Crystal; Space group; System; experiment; Theory; Remark; Result
Ag8Cu; #12; -; -; EAM (force field); without LO-TO splitting; highest phonon wavenumber at q = 0 (without LO–TO splitting) 181 cm-1
Al6PSb5; #47; -; -; WC; doubtful: it includes the strain energy of another functional's geometry; formation energy 0.15 eV/atom
LuInO3; #36; -; -; rev-vdW-DF2; -; average electron effective mass 0.28 mₑ
CdHgZn6Te8; Cm; -1.5% uniaxial strain along [010]; -; Stillinger-Weber (force field); -; "total energy per atom referenced to zero strain 1.155 meV atom⁻¹; σ (uniaxial, tension positive) -0.801 GPa"
Mg5Ni6Al; #71; -; -; MACE-MPA-0 (machine-learned potential); -; B0 93 GPa
Y2Pt4In3; #164; -; -; DFT-PBEsol; doubtful: it relaxed to a cell whose proportions differ from the given one's by over 8%; formation energy -0.78 eV/atom
La2Si2O7; #227; -; -; MACE-MPA-0 (machine-learned potential); -; B0 196 GPa
chalcopyrite-type CuPN2; -; -2.4% [001] uniaxial strain; -; DFT-PBEsol; -; "hole effective mass (harmonic mean over directions) 1.812 mₑ; 50th-percentile optical transition energy 7.393 eV; total energy per atom referenced to zero strain 3.686 meV atom⁻¹; σ (uniaxial, tension positive) -4.974 GPa"
MgMoF6; #225; -; -; SCAN; -; magnetic moment 0.25 μB/atom
Pd3In; #221; +3.6% isotropic strain within the (110) plane; -; DFT-r2SCAN; -; calculated bandgap 0.00 eV
Ti3Ga; #139; +1% isotropic strain within the (001) plane; -; DFT-PBEsol; -; "density of electronic states g(E) within roughly 0.2 eV on either side of the Fermi level 0.964 states/eV per atom; avg. Fermi velocity vF 2.469 10⁵ m/s; total energy per atom referenced to zero strain 1.793 meV atom⁻¹; direction-averaged in-plane stress σip (positive for tension) 2.072 GPa"
Co4PtNi; #25; -; -; DFT-HSE06; -; volume 12.5 Å3/atom
Zr4MoN4; #87; +1.5% isotropic strain within the (001) plane; -; DFT-PBEsol; -; volume 12.8 Å3/atom
La3Ag3Bi4; #220; -; -; DFT-PBEsol; -; volume 27.0 Å3/atom
Ta3WAl12; Immm; -; -; DFT-r2SCAN; -; volume 15.4 Å3/atom
Pt2TaTe6; C2/m; -; -; vdW-DF3-opt1; -; density of electronic states g(E) within roughly 0.2 eV on either side of the Fermi level 0.630 states/eV per atom
Sr2HfBiO6; P-1; -; -; DFT-PBEsol; doubtful: it relaxed to a cell whose proportions differ from the given one's by over 8%; volume 14.5 Å3/atom
C9H5N; #2; -; -; r2SCAN+rVV10; -; hole effective mass (harmonic mean over directions) 3.085 mₑ
L12 Fe3Ga; -; -1.5% [111] uniaxial strain; unstrained Fe3Ga (Pm-3m): volume = 12.67 Å³/atom (diffraction); optPBE-vdW; -; volume 12.2 Å3/atom
Y2Pt4PbGa; #149; -; -; SevenNet-l3i5 (machine-learned potential); -; "modulus of rigidity (Hill average) 31.79 GPa; Young's modulus E in the Hill approximation 86.99 GPa; highest phonon frequency at q = 0 for the cell used in the calculation 186.7 cm-1; total energy with respect to the P-3m1-ordered phase -8.715 meV atom⁻¹; isotropic Poisson ratio (VRH) 0.368; polycrystalline longitudinal sound velocity 3.476 km s⁻¹"
Hg4SnTe4Se; #8; -; -; DFT-r2SCAN; -; hole effective mass (harmonic mean over directions) 0.634 mₑ
chalcopyrite ZnSiAs2; -; -; -; PET-OMat-S+D3(BJ) (machine-learned potential); -; volume 21.4 Å3/atom
Ni3Cu5; #99; +1% [110] uniaxial strain; -; PET-OMat-S (machine-learned potential); -; volume 11.4 Å3/atom
Ba2SrRuSe6; #87; -; -; mBEEF; -; maximum local spin moment 0.001 μB
La2BiAlO6; #87; -; -; MACE-MPA-0+D3(BJ) (machine-learned potential); -; formation energy -2.87 eV/atom
CdZn2O3; #156; under biaxial strain of +2.25% in the (10-10) plane, other dimensions fixed; -; revPBE0; -; calculated direct band gap 1.898 eV
CrAsSiO; #59; up-up-down-down spin configuration; -; DFT-PBEsol; -; magnetic moment 0.00 μB/atom
TlMn3F7; #74; -; -; DFT-r2SCAN; -; magnetic moment 0.00 μB/atom
Pb3HgS2Se2; R3m; -; -; DFT-HSE06; -; calculated direct band gap 1.624 eV
thortveitite-type In2Si2O7; -; -1.5% isotropic strain within the (010) plane; -; DFT-r2SCAN; doubtful; hole effective mass (harmonic mean over directions) 2.279 mₑ
HfTa2C; Cmmm; +1% uniaxial strain along [100]; -; DFT-r2SCAN; -; "unit-cell edge length a 4.841 angstrom; b 8.642 angstrom; cell length c 3.082 angstrom; mass density 14.23 g/cm^3; mean nearest-neighbour distance 2.209 angstrom; minimum first-shell coordination distance d_min of Ta 2.139 angstrom"
Rb2NaAuH6; #139; -; -; DFT-PBEsol; -; "modulus of rigidity (Hill average) 10.35 GPa; Young's modulus E in the Hill approximation 24.98 GPa; second-order elastic constant C11 32.49 GPa; second-order elastic constant C12 11.50 GPa; second-order elastic constant C13 6.76 GPa"